Simulation summary

1. monoclinic Ge₂PdPt₃Si₂ [Pm], Ga_Si (8-fold site), site fraction 1/8: GGA-PBEsol density of states within about 0.4 eV of the Fermi energy 0.254 states/eV per atom
2. Nb3B2 [P4/mbm]: SCAN (remark: doubtful: it includes the strain energy of another functional's geometry) ΔEf -0.68 eV per atom
3. monoclinic IrPd₂Rh (010) surface [C2/m], 6.8 Å slab: PET-OMAD-S (machine-learned potential) surface energy per unit area 2.31 J/m2
4. wurtzite MgTe (101̄0) surface, 11.9 Å slab: SCAN VBM depth below vacuum 6.06 eV
5. HfS₈Se₈Sn₄Zr₃, two-dimensional (2D) nanosheet: GGA-PBE ΔEf -0.86 eV per atom
6. orthorhombic B₂Zr [Cmmm]: GGA-PBE volume 10.2 A^3/atom [lab value: B2Zr (P6/mmm): volume 10.18 Å³/atom (diffraction)]
7. tetragonal Cl₄K₂Pd [P4/mmm], V_Cl[0], supercell of 28 atoms: WC total spin magnetic moment of the cell 1 Bohr magnetons, largest on-site spin moment 0.644 Bohr magnetons
8. NiAl, (110) film, about 12 Å thick, with Cu for the outermost Al: LDA E_vac − EF 4.99 eV
9. MgGeO3 [C2/m]: MACE-MPA-0+D3(BJ) (machine-learned potential) softest optical mode frequency at q = 0 (negative if unstable) 101.2 cm^-1
10. orthorhombic AuIn₄ [Ccce]: GGA-PBEsol ΔEf -0.13 eV per atom
11. monoclinic HfSSe [P2/m], two-dimensional (2D) nanosheet, 3-layer: rev-vdW-DF2 reciprocal of the direction-averaged inverse hole effective mass 0.185 m_e
12. trigonal ordered WSe₁.₅Te₀.₅ [P3m1], Te_W[0] (next to 3 Se and 3 Te), relative to the pure elements, supercell of 24 atoms: rev-vdW-DF2 formation enthalpy 3.81 eV
13. hexagonal Laves phase Al₂Hf (101̄0) surface, 4.5 Å slab: GGA-PBE density of states within about 0.2 eV of the Fermi energy 0.780 states/eV per atom
14. rhombohedral Al₂As₄In₃N (010) surface [R3m], 8.1 Å slab: MS2 computed minimum direct band gap 0.920 eV
15. orthorhombic Pb₂SeSnTe₂ (100) surface [Imm2], 4.4 Å slab: GGA-PBEsol surface energy per unit area 0.25 J/m2
16. cubic Al₄La₃O₁₂Y [Im3̄m]: r2SCAN+D3(BJ)-ATM ΔEf -3.64 eV per atom
17. rhombohedral Ge₃N₈SiSn₂ [R3̄m]: GGA-PBE isotropic aggregate VP 7.589 km s⁻¹, aggregate shear-wave velocity VS 4.426 km s⁻¹, θD from elastic constants 656.6 K
18. hexagonal GaSe (112̄0) surface [P6₃/mmc], 3.8 Å slab: PBE+SOC density of states within about 0.4 eV of the Fermi energy 0.421 states/eV per atom
19. ZrPtS2Se2, Cl substituting for Se (next to 1 Pt and 2 Zr) in a sheet, 12.5% Cl: r²SCAN (remark: doubtful) E_vac − EF 6.19 eV
20. Mo2GeSi3 [Amm2], (010) surface, 9.1 Å film: r²SCAN E_vac − EF 4.17 eV
21. orthorhombic GeMgP₂ (010) surface [Pna2₁], 8.2 Å slab: PBE+D3(BJ) computed minimum direct band gap 1.598 eV [lab value: bulk GeMgP2 (sphalerite, F-43m): band gap 2.0 eV]
22. trigonal H₂Mg₄O₅ [P3̄m1], two-dimensional (2D) nanosheet, 1-layer-thick film: PBE+D3(BJ) effective mass of electrons 0.85 m_e
23. trigonal Al₃Pt₂ (101̄0) surface [P3̄m1], 7.3 Å slab: GGA-PBEsol (remark: doubtful) density of states within about 0.2 eV of the Fermi energy 0.268 states/eV per atom
24. hexagonal AgNi (112̄0) surface [P6̄m2], 4.0 Å slab: EAM (force field) surface energy per unit area 1.31 J/m2
25. orthorhombic Br₂F₂LiSb (100) surface [Pmn2₁], 7.8 Å slab: PBE0@PBE electron affinity χ 2.87 eV
26. rhombohedral CaLi₄MgSi₂ (112̄0) surface [R3m], 6.7 Å slab: GGA-PBEsol mean distance to the closest neighbouring atom 2.620 Å, extent of the slab's atomic coordinates along the surface normal 5.994 Å, closest atom–atom distance 2.372 Å
27. Ti, thin film exposing the (101̄0) face, approximately 10 Å thick, with Ta on the outermost Ti sites: RPBE E_vac − EF 3.65 eV
28. B1 PbSe (001) surface, 15.3 Å slab: GGA-PBEsol electron affinity χ 3.87 eV [lab value: PbSe (Fm-3m): electron affinity 4.2 eV]
29. GeSn4SiN8 [Pm]: GGA-PBEsol mass per unit volume 5.531 g/cc, mean distance to the closest neighbouring atom 1.893 Å, a-axis lattice constant 8.485 Å, b 3.270 Å, cell parameter along the c axis 8.527 Å, angle between the a and c axes of the conventional cell 119.3 deg
30. YScF6 [Fm-3m], Ti substituting for Y, 1 in 4: GGA-PBE total spin magnetic moment of the cell 1 Bohr magnetons, largest on-site spin moment 0.792 Bohr magnetons
31. orthorhombic Cl₄MnNa₂ (010) surface [Pbam], 6.0 Å slab: revPBE VBM depth below vacuum 5.22 eV
32. hexagonal PW [P6̄m2], V_W[0], W-rich limit, 36-atom supercell: GGA-PBE formation enthalpy 0.84 eV